How well do first-principles methods describe CaTi2O4 (Cmcm)?

### Volume
| source | value | notes |
|---|---|---|
| hybrid DFT (HSE06) | 10.73 Å³/atom | calculated |
| r²SCAN+U | 11.06 Å³/atom | calculated |
| GFN1-xTB (tight binding) | 7.47 Å³/atom | calculated |
| BEEF-vdW | 11.06 Å³/atom | calculated |
| SevenNet-l3i5 (machine-learned potential) | 10.95 Å³/atom | calculated |
| revPBE | 11.16 Å³/atom | calculated |
| DFT (PBEsol) | 10.49 Å³/atom | calculated |
| DFT (PBE) | 10.91 Å³/atom | calculated |
| MACE-MPA-0 (machine-learned potential) | 11.02 Å³/atom | calculated |
| SOGGA11 | 10.97 Å³/atom | calculated |
| PET-MAD-S 1.6 (machine-learned potential) | 10.71 Å³/atom | calculated |
| DFT (r2SCAN) | 10.68 Å³/atom | calculated |
| PET-OMat-S (machine-learned potential) | 10.94 Å³/atom | calculated |
| r²SCAN+U+rVV10 | 10.97 Å³/atom | calculated |
| lab | 10.87 Å³/atom | diffraction |